Calculated properties

formula  space group  system  functional  result  experimental value
CoNi2Cu  P4/mmm  -  r2SCAN  near-Fermi-level density of states (DOS, window half-width ≈ 0.2 eV) 0.711 states/eV per atom; average v_F 3.994 10⁵ m/s; spin polarization P close to the Fermi level -61.12 %; Hill shear modulus 85.45 GPa; modulus of elasticity (Hill average) 224.3 GPa; c11 351.4 GPa  -
K2AuMnBr6  P-1  point defect Cs_K, 1 of 6 replaced  PBEsol  net spin magnetisation per cell 12 μ_B; highest spin magnetic moment among all atomic sites 3.709 μ_B  -
Au7CdInGa2  C2  -  HSE12  near-Fermi-level density of states (DOS, window half-width ≈ 0.4 eV) 0.239 states/eV per atom  -
Pd7Ag6  R-3m  (10-11) surface, 8.8 Å film  PBEsol  surface formation energy 1.29 J m-2  -
GaAl2Te3  C2/m  -  TASK  direction-averaged hole mass m_h (harmonic mean) 0.550 m_e  -
CdZn3Se2Te2  R3m  -  r2SCAN  average volume per atom 27.1 Å³/atom  -
ScPdP  Pnma  -  MACE-MPA-0 (machine-learned potential)  formation energy per atom -1.24 eV/atom  -
Ru3PtAl4  R-3m  (11-20) surface, t_film = 4.2 Å  r2SCAN  surface formation energy 2.52 J m-2  -
ZrNb3C3  R3m  point defect V_Nb^0 (site 3 of 3), 28-atom host supercell  r2SCAN+SOC  near-Fermi-level density of states (DOS, window half-width ≈ 0.4 eV) 0.491 states/eV per atom  -
epsilon-Fe5Al8  -  point defect Ni_Al (11-fold site), 1 of 16 replaced  SevenNet-l3i5 (machine-learned potential)  substitution energy E_sub -0.06 eV  -
CsBF4  Pnma  -  PET-MAD-S 1.6+D3(BJ) (machine-learned potential)  average volume per atom 17.3 Å³/atom  volume = 18.12 Å³/atom (diffraction)
KGdPdO3  C2/m  point defect V_O^0 (next to 1 Pd), 36-atom host supercell  HSE06  calculated max. energy gap near E_F 1.898 eV; calculated gap between the highest occupied and lowest unoccupied levels 1.898 eV; net spin magnetisation per cell 42 μ_B; highest spin magnetic moment among all atomic sites 6.941 μ_B  -